Simulation summary

r2SCAN, from the Fermi surface run on Fe3GaH in Pm-3m finished: mean plasma frequency = 5.47 eV
r²SCAN run on PdRhO2 in R-3m finished: intraband plasma energy at the r2SCAN level = 3.38 eV, line resistivity at 8 nm linewidth and 300 K (square cross-section, r2SCAN) = 15.6 μΩ-cm, Ziman resistivity ρ_e-ph at T = 77 K (r²SCAN) = 2.56 μΩ-cm, r2SCAN phonon-limited TCR at 300 K = 0.36 % per K, Drude mean free time of electrons at 300 K from the r2SCAN functional = 31.6 fs, maximum-to-minimum directional resistivity ratio from the r²SCAN functional = 259.58
r2SCAN+rVV10 run on HfP2S7 in C2 finished: calculated density = 2.94 g cm⁻³, energy above the convex hull of competing phases = 20 meV per atom, cohesion energy = 4.23 eV per atom
HSE06 run on Cu2GaAlTe4 in I-42m finished: theoretical smallest direct band-gap energy E_g,dir = 1.12 eV, calculated density = 5.52 g cm⁻³, energy above the convex hull of competing phases = 11 meV per atom [lab value: Cu2GaAlTe4 (alloy, I-42d): band gap 1.42 eV (nanostructure)]
r2SCAN+U run on spinel magnesium cobaltite finished: maximum zone-center phonon frequency without the nonanalytic correction = 727 cm^-1, frequency ω of the phonon with the highest infrared intensity = 553 cm^-1, relative contribution of the strongest band to the total infrared intensity = 59 %, IR intensity of the strongest mode = 2088 km/mol per formula unit, summed intensity of all IR-active modes per unit volume = 53.25 km/mol per Å³
r2SCAN with spin-orbit coupling run on Bi2SnSe4 in R3m finished: band gap calculated with r2SCAN including spin-orbit coupling = 0.15 eV
DD-r2SCANH with spin-orbit coupling run on strontium nitride hydride (Sr2NH) in R-3m finished: difference between the lowest direct and fundamental band gaps (E_dir − E_g) in DD-r2SCANH = 0.00 eV
r²SCAN run on LiTa2S4 in P-3m1 finished: V/N = 17.7 A^3/atom